First-principles data

Experiment gives unstrained AuRbC2N2 (C2/c) a volume of 22.07 Å³/atom (diffraction). We ran PET-OMat-S (machine-learned potential) on rhombohedral AuRbC$_2$N$_2$ (R-3) (-1.6% biaxial strain in the (0001) plane) and found that its mean atomic volume is 27.0 Å³/atom.
When rhombohedral HgB$_2$TiO$_6$ (R-3) (-1.5% biaxial strain in the (0001) plane) is calculated with PBEsol, the mean atomic volume is 10.3 Å³/atom.
We ran optB88-vdW on trigonal MoNbSe$_2$Te$_2$ (P3m1) and found that its mean atomic volume is 24.5 Å³/atom.
When orthorhombic gallium aluminum antimonide (Ga$_2$AlSb$_3$) (Imm2) is calculated with PET-OMat-S (machine-learned potential), the mean atomic volume is 30.1 Å³/atom.
When tetragonal TiPd$_2$Zn intermetallic (P4/mmm) (+1% biaxial strain in the (001) plane) is calculated with PET-OMAD-S (machine-learned potential), the mean atomic volume is 14.7 Å³/atom.
In the lab, unstrained SnS (Pnma) shows a volume of 24.54 Å³/atom (diffraction). When alpha-SnS (+1.2% biaxial strain in the (100) plane) is calculated with LDA, the mean atomic volume is 23.4 Å³/atom.
We ran MACE-MPA-0 (machine-learned potential) on orthorhombic Co$_3$Cu$_3$Sn$_2$ intermetallic (Pmm2) (-2.25% uniaxial strain along [010]) and found that its mean atomic volume is 13.4 Å³/atom.
We ran PBEsol on half-Heusler BiPtDy (+3.6% biaxial strain in the (001) plane) and found that its mean atomic volume is 25.7 Å³/atom.
We ran PW91 on tetragonal aluminum niobium oxide (AlNbO$_4$) (P-4m2) and found that its mean atomic volume is 10.1 Å³/atom.
We ran PBE+D3(BJ) on orthorhombic sodium gallium bromide (NaGaBr$_4$) (Cmcm) and found that its mean atomic volume is 33.2 Å³/atom.
When orthorhombic ordered Ta$_{0.5}$Nb$_{0.5}$HfSi$_2$ (Pmmm) is calculated with PBEsol, the mean atomic volume is 16.2 Å³/atom.
We ran PBE on trigonal PtNiAl$_3$ intermetallic (P3m1) and found that its mean atomic volume is 15.1 Å³/atom.
We ran PBEsol on tetragonal strontium lanthanum gallium oxide (SrLaGaO$_4$) (I4mm) (-0.75% biaxial strain in the (110) plane) and found that its mean atomic volume is 13.0 Å³/atom.
In the lab, MgBa2B6O12 (R-3) at ambient pressure shows a volume of 11.57 Å³/atom (293 K, diffraction). We ran PBE on rhombohedral MgBa$_2$B$_6$O$_{12}$ (R-3) (at 3 GPa) and found that its mean atomic volume is 11.4 Å³/atom.
When rhombohedral lithium niobium osmium sulfide (Li$_2$NbOsS$_6$) (R3) is calculated with SevenNet-0 (machine-learned potential), the mean atomic volume is 18.2 Å³/atom.
We ran PBE on trigonal Ga$_3$N$_2$P (P3m1) (-3% biaxial strain in the (0001) plane) and found that its mean atomic volume is 14.2 Å³/atom.
When W2MoN3 (P-6m2) is calculated with r2SCAN, the mean atomic volume is 10.2 Å³/atom.
Experiment gives unstrained Ni2B (I4/mcm) a volume of 8.82 Å³/atom (diffraction). When tetragonal nickel boride (Ni$_2$B) (I4/mcm) (+1% biaxial strain in the (110) plane) is calculated with PBE, the mean atomic volume is 8.9 Å³/atom.
When monoclinic SnZnCu$_2$S$_3$Se (C2) is calculated with SevenNet-l3i5+D3(BJ) (machine-learned potential), the mean atomic volume is 20.3 Å³/atom.
We ran GFN1-xTB (tight binding) on cubic Ga$_4$PN$_3$ (P-43m) and found that its mean atomic volume is 15.2 Å³/atom.
When hexagonal ordered Ta$_{0.5}$Nb$_{0.5}$C (P-6m2) is calculated with PBE, the mean atomic volume is 11.6 Å³/atom.
When SnO2 (P42/mnm) is measured, the volume is 11.97 Å³/atom (diffraction). When fluorite-type SnO2 (Fm-3m) is calculated with WC, the mean atomic volume is 10.9 Å³/atom.
When AuCuSn2 (P-3m1) (-1.5% uniaxial strain along [1-100]) is calculated with revPBE+D3(BJ), the mean atomic volume is 20.0 Å³/atom.
We ran rev-vdW-DF2 on WO2Br2 (Pmma) (-0.5% uniaxial strain along [100]) and found that its mean atomic volume is 24.9 Å³/atom.
We ran PET-OMat-S (machine-learned potential) on monoclinic tantalum niobium nitride (TaNb$_2$N$_3$) (P2$_1$/m) (-1% uniaxial strain along [001]) and found that its mean atomic volume is 10.9 Å³/atom.
Experimentally, TiN (Fm-3m) has a volume of 9.49 Å³/atom (diffraction). We ran GFN1-xTB (tight binding) on hexagonal titanium nitride (TiN) (P6$_3$/mmc) and found that its mean atomic volume is 9.8 Å³/atom.
When trigonal ordered InSe$_{0.25}$S$_{0.75}$ (P-3m1) (P-3m1 order with 0% unlike pairs) is calculated with r2SCAN+D3(BJ), the mean atomic volume is 27.2 Å³/atom.
When Na2SnGeCl6 (P4/mmm) (at 8 GPa) is calculated with PBEsol, the mean atomic volume is 24.4 Å³/atom.
We ran PBEsol on tetragonal yttrium scandium nitride (YSc$_2$N$_3$) (I4/mmm) (+2.4% biaxial strain in the (001) plane) and found that its mean atomic volume is 12.8 Å³/atom.
We ran PET-OMAD-S (machine-learned potential) on monoclinic Hf$_2$WSiO$_8$ (Pm) (at 4.5 GPa) and found that its mean atomic volume is 10.7 Å³/atom.
We ran PBE on orthorhombic ordered Hf$_{0.25}$Zr$_{0.75}$O$_2$ (C222) and found that its mean atomic volume is 14.5 Å³/atom.
When trigonal lutetium gold aluminum selenide (Lu$_2$AuAlSe$_5$) (P3m1) is calculated with rev-vdW-DF2, the mean atomic volume is 23.7 Å³/atom.